Computed values

orthorhombic intermetallic Fe4Ni3Mn [Pmmm] by PET-OMat-S (machine-learned potential) → lowest optical phonon at the zone centre (negative if imaginary) 151.8 cm⁻¹
monoclinic As4Se2S3 [C2/c], uniaxial strain ε = -2.4% along [100] by PET-MAD-S 1.6+D3(BJ) (machine-learned potential) → energy relative to the unstrained cell 2.354 meV/atom, uniaxial stress, positive in tension -1.278 GPa
orthorhombic lead silicide PbSi4 [Imm2] by DFT (PBEsol) → energy of formation 0.23 eV/atom
tetragonal barium calcium tin oxide BaCaSn2O6 [P4/mmm] by rigid-ion Morse (force field) → elastic constant C44 82.63 GPa, Poisson's ratio (Hill average) 0.259, longitudinal speed of sound in a polycrystal 6.615 km/s, transverse speed of sound in a polycrystal 3.773 km/s, elastic Debye temperature 524.6 K
tetragonal barium scandium oxide Ba2Sc2O5 [P4/mmm], at a pressure of 3 GPa by rigid-ion Morse (force field) → volume 15.5 Å³/atom
Hg7Se6Te [R3m] by SevenNet-l3i5 (machine-learned potential) → bulk modulus 41 GPa
half-Heusler ErNiSb [F-43m], +1% biaxial strain in the (110) plane by DFT (r2SCAN) → volume 20.9 Å³/atom; vs lab value: unstrained ErNiSb (F-43m): volume 20.55 Å³/atom (diffraction)
rhombohedral Sb2Se2Te [R3m], +2.25% [11-20]/[1-100] shear strain by HSE06+D3 → calculated band gap 0.63 eV
orthorhombic yttrium chromite, uniaxial strain ε = +0.8% along [100] by hybrid DFT (HSE06) (remark: not the ground state) → net moment 0.60 μB/atom
cubic intermetallic CeNi2In [Fm-3m] by hybrid DFT (HSE06) (remark: doubtful: it includes the strain energy of another functional's geometry) → energy of formation -0.38 eV/atom
RbFeO6I [P312] by DFT (PBEsol) (remark: doubtful: two programs disagree under PBEsol) → energy of formation -0.93 eV/atom
monoclinic Sc2BiSbSe6 [Cm], +4.5% [001]/[010] shear strain by HSE06+D3 → calculated smallest direct gap 1.456 eV, energy relative to the unstrained cell 5.164 meV/atom, shear stress 1.403 GPa
rhombohedral calcium indium sulfide (CaIn2S4) [R3m] by CAM-B3LYP → calculated band gap 4.43 eV; vs lab value: CaIn2S4 (Fd-3m): band gap 1.98 eV
cubic intermetallic NpAl3 [Pm-3m], uniaxial strain ε = +1.5% along [110] by DFT (PBEsol) (remark: not the ground state) → volume 18.8 Å³/atom
Ba2Cu4Sn3Bi [P-4m2], -1% biaxial strain in the (100) plane by hybrid DFT (HSE06) → calculated band gap 0.00 eV
monoclinic barium aluminum titanium oxide BaAl2TiO6 [P21/c], at a pressure of 2.5 GPa by DFT (r2SCAN) → lattice constant a 5.304 Å, lattice constant b 5.109 Å, lattice constant c 10.18 Å, density 4.509 g/cm³, mean distance to the nearest neighbour 1.851 Å
orthorhombic nickel metavanadate (NiV2O6) [Cmmm] by DFT (PBEsol) → calculated band gap 0.00 eV
orthorhombic tin molybdenum sulfide SnMoS4 [Pmma], biaxially strained by +1.6% in the (010) plane by rev-vdW-DF2 → density of states within about 0.4 eV of the Fermi level 0.369 states/eV per atom, energy relative to the unstrained cell 3.642 meV/atom, mean in-plane stress, positive in tension 1.880 GPa
tetragonal intermetallic TaIr3Al2 [P4/mmm] by hybrid DFT (HSE06) (remark: doubtful: it includes the strain energy of another functional's geometry) → energy of formation -1.09 eV/atom
orthorhombic intermetallic CuRhNi2Al2 [Amm2] by HISS → density of states within about 0.2 eV of the Fermi level 0.309 states/eV per atom
Nb2Fe3Al [P4/mmm] by WC → net moment 0.17 μB/atom
tetragonal intermetallic SnNi3 [I4/mmm] by optB88-vdW (remark: doubtful: it includes the strain energy of another functional's geometry) → energy of formation -0.13 eV/atom; vs lab value: SnNi3 (P63/mmc): formation enthalpy -93.8 kJ/mol
L12 AuCu3 [Pm-3m], +3.6% [001]/[110] shear strain by vdW-DF3-opt2 → calculated band gap 0.00 eV; vs lab value: unstrained AuCu3 (Pm-3m): band gap 0 eV (a metal, no gap)
CsLaZnF6 [P312] by DFT (PBEsol) → shear modulus (Hill average) 8.75 GPa, Young's modulus (Hill average) 23.52 GPa, elastic constant C11 49.82 GPa, elastic constant C12 32.25 GPa, elastic constant C13 16.59 GPa
Y5N [R-3m] by DFT (PBEsol) → bulk modulus 56 GPa
VCrPt14 [Imm2] by DFT (PBEsol) → net moment 0.20 μB/atom
tetragonal intermetallic WCoNi6 [P4/mmm] by AM05 (remark: doubtful: it includes the strain energy of another functional's geometry) → energy of formation 0.00 eV/atom
triclinic C6H14P4O4Te2 [P-1], biaxially strained by -2.4% in the (001) plane by rVV10 → volume 13.3 Å³/atom
Pb6S2SeTe3 [C2/m], -0.75% biaxial strain in the (001) plane by hybrid DFT (HSE06) → calculated band gap 0.93 eV
orthorhombic intermetallic Cr2Co3Ir3 [Fmmm] by DFT (r2SCAN) (remark: doubtful) → density of states within about 0.2 eV of the Fermi level 0.752 states/eV per atom, spin polarisation near the Fermi level -48.37 %, largest spin moment on one atom 2.691 μB
monoclinic titanium niobium carbide Ti3Nb2C4 [C2/m] by DFT (r2SCAN) → shortest distance from Nb to its first shell of neighbours 2.126 Å, longest distance from Nb to its first shell of neighbours 2.237 Å
orthorhombic intermetallic MoIr2Co [Amm2] by MS-B86bl → volume 13.5 Å³/atom